Calculated properties

When magnesium cadmium iodide (Mg2CdI6) (#12) is calculated with PET-OMat-S+D3(BJ) (machine-learned potential) (remark: without LO-TO splitting), the highest phonon wavenumber at q = 0 (without LO–TO splitting) is 245 cm-1.
We ran DFT-PBEsol on WVGe2Si2 (#38) and found that its resistivity ρ at 300 K is 16 micro-ohm cm.
We ran BEEF-vdW on 3C-AlN (+2.4% shear strain between [001] and [110]) and found that its total energy per atom referenced to zero strain is 3.523 meV/atom and its σ_shear is 4.403 GPa.
We ran DFT-r2SCAN on Ag2MgHgF6 (R-3) (remark: doubtful) and found that its harmonic average of the effective mass of holes over crystal directions is 8.740 m₀.
We ran DFT-PBEsol on intermetallic Ti2PdAg (#225) and found that its lowest zone-centre optic mode frequency (negative when imaginary) is 64.22 cm-1.
Experimentally, unstrained ZnTe (F-43m) has a band gap of 2.26 eV (298 K). When zinc-blende ZnTe (+0.75% shear strain between [110] and [001]) is calculated with DD-r2SCANH, the theoretical lowest direct band-gap energy E_dir is 2.366 eV.
When TiCuAl2 (P4/mmm) is calculated with PET-OMat-S (machine-learned potential), the Voigt–Reuss–Hill shear modulus is 70.58 GPa, the Young's modulus (Voigt–Reuss–Hill average) is 175.5 GPa, the elastic constant C11 is 186.5 GPa, the elastic constant C12 is 70.39 GPa, the elastic constant C13 is 84.32 GPa and the elastic constant C33 is 174.9 GPa.
When intermetallic Au2In3 (#164) is calculated with DFT-PBEsol, the average DOS within approximately ±0.2 eV of the Fermi level is 0.367 states/eV per atom, the unscreened plasma energy averaged over polarisation directions is 7.387 eV, the Drude plasma frequency for light polarized in the basal plane is 7.510 eV, the ωp ∥ c is 7.134 eV, the direction-averaged ρλ is 10.91 10⁻¹⁶ Ω m² and the basal-plane ρλ is 10.59 10⁻¹⁶ Ω m².
We ran PBEsol+DMFT on nickel tin nitride (Ni3SnN) (#221) (+3% biaxial strain in the (111) plane, other dimensions held) and found that its largest long-lived d-shell local moment in the paramagnetic state is 0.085 Bohr magnetons, its largest unscreened (instantaneous) d-shell local moment is 1.026 Bohr magnetons and its m*/m_band is 1.371.
We ran DFT-PBEsol on aluminum niobium oxide (AlNbO4) (#13) (+2% biaxial strain in the (100) plane, other dimensions held) and found that its theoretical band gap is 3.1 eV.
When yttrium zirconium carbide (Y2ZrC3) (#139) is calculated with MACE-MPA-0 (machine-learned potential) (remark: without LO-TO splitting), the highest phonon wavenumber at q = 0 (without LO–TO splitting) is 515 cm-1.
When scandium titanium niobium germanide (Sc2TiNbGe2) (#115) is calculated with PET-OMat-S (machine-learned potential), the atomic volume is 19 A^3/atom.
We ran rVV10 on Ta2W2S7Se (#156) and found that its E_f is -0.8 eV per atom.
When Ru5Ni (P-6m2) (at 20 GPa) is calculated with PET-OMat-S (machine-learned potential), the atomic volume is 13 A^3/atom.
We ran DFT-HSE06 on Fr2BaSrF6 (Fm-3m) (-1% biaxial strain in the (111) plane) and found that its theoretical band gap is 7.4 eV.
When CH5NO2 (#7) (at 2 GPa) is calculated with PBEsol+D3(BJ), the atomic volume is 8 A^3/atom.
We ran DFT-r2SCAN on ZrGeO4 (#65) (+3% biaxial strain in the (001) plane) and found that its lowest zone-centre optic mode frequency (negative when imaginary) is 157.6 cm-1, its mean electronic dielectric constant ε∞ is 4.537 and its n_avg (long-wavelength limit, mean over directions) is 2.130.
We ran DFT-HSE06 on zirconium titanium lead sulfide (ZrTiPbS2) (#63) (remark: without LO-TO splitting) and found that its highest phonon wavenumber at q = 0 (without LO–TO splitting) is 398 cm-1.
We ran DFT-PBEsol on Ga2AlAsSb2 (#156) (+0.75% uniaxial strain along [0001]) and found that its atomic volume is 27 A^3/atom.
We ran DD-PBE0 on Au2CdHfSe2Te2 (#42) (on the lattice of Ag2CdHfSe2Te2) and found that its theoretical lowest direct band-gap energy E_dir is 1.119 eV.
As measured, unstrained Cu2ZnGeSe4 (I-42m) has c = 11.04 Å (reported as stannite, Cu/Zn disorder likely, X-ray diffraction). As measured, unstrained Cu2ZnGeSe4 (tetragonal stannite, I-42m) has a density of 5.54 g/cm³ (calculated from X-ray cell). When stannite-type Cu2ZnGeSe4 (-1.2% uniaxial strain along [100]) is calculated with DFT-r2SCAN, the c is 11.24 Å, the crystal density is 5.557 g/cm^3, the avg. NN distance rNN is 2.403 Å, the minimum distance from Se to its nearest neighbors is 2.390 Å, the first-shell Se bond distance (max.) is 2.473 Å and the ⟨ε⊥⟩ is 0.450 %.
We ran DFT-HSE06 on cobalt boride (CoB) (#62) and found that its lowest zone-centre optic mode frequency (negative when imaginary) is 197.0 cm-1.
We ran PBEsol+DMFT on PdCuAsO (#129) and found that its largest long-lived d-shell local moment in the paramagnetic state is 0.397 Bohr magnetons, its largest unscreened (instantaneous) d-shell local moment is 0.863 Bohr magnetons and its m*/m_band is 1.762.
When AgPbBr3 (Pm) is calculated with DFT-r2SCAN, the minimum distance from Br to its nearest neighbors is 2.660 Å and the first-shell Br bond distance (max.) is 3.076 Å.
We ran SevenNet-0 (machine-learned potential) on Y3RhGa3Si2 (P-62m) and found that its lowest zone-centre optic mode frequency (negative when imaginary) is 66.99 cm-1.
We ran DFT-PBEsol on FeNbF6 (Fm-3m) (-0.5% biaxial strain in the (001) plane) and found that its theoretical band gap is 0.0 eV.
When intermetallic MnCo5Pt2 (#139) is calculated with SevenNet-l3i5 (machine-learned potential), the Voigt–Reuss–Hill shear modulus is 94.36 GPa, the Young's modulus (Voigt–Reuss–Hill average) is 240.3 GPa, the highest Γ-point phonon frequency of the simulation cell is 280.5 cm-1, the alloy formation enthalpy from the Pm-3m parent compounds Co3Pt and Mn3Pt is 5.237 meV/atom, the Poisson's ratio (Voigt–Reuss–Hill average) is 0.274 and the vL (polycrystal) is 4.941 km/s.
We ran DFT-r2SCAN on Hg2Cd2S3Te (#160) and found that its crystal density is 6.323 g/cm^3, its avg. NN distance rNN is 2.582 Å, its a is 4.285 Å, its c is 42.10 Å and its ⟨dNN⟩ (Hg site, 4-fold coordination) is 2.688 Å.
When In2Ga2As3Sb (#156) (-0.5% biaxial strain in the (0001) plane) is calculated with GFN1-xTB (tight binding), the total energy per atom referenced to zero strain is 0.372 meV/atom and the half-trace of the in-plane stress tensor (compression negative) is -0.463 GPa.
When intermetallic AlCu (#191) (+2.4% uniaxial strain along [1-100]) is calculated with DFT-r2SCAN (remark: doubtful), the total energy per atom referenced to zero strain is 3.296 meV/atom.
Experimentally, HfN (Fm-3m) has a plasma energy of 8.01 eV (film, 295 K, Drude-Lorentz fit to published optical spectra), a plasma energy of 7.3 eV (film, 295 K, Drude-Lorentz fit to published optical spectra) and a plasma energy of 8.09 eV (film, 295 K, Drude-Lorentz fit to published optical spectra). We ran DFT-PBEsol on HfN (P63/mmc) and found that its average DOS within approximately ±0.4 eV of the Fermi level is 0.242 states/eV per atom, its unscreened plasma energy averaged over polarisation directions is 5.474 eV, its Drude plasma frequency for light polarized in the basal plane is 3.810 eV, its ωp ∥ c is 7.800 eV, its direction-averaged ρλ is 12.35 10⁻¹⁶ Ω m² and its basal-plane ρλ is 27.16 10⁻¹⁶ Ω m².
We ran DFT-HSE06 on RbFeF6 (R-3m) and found that its atomic volume is 16 A^3/atom.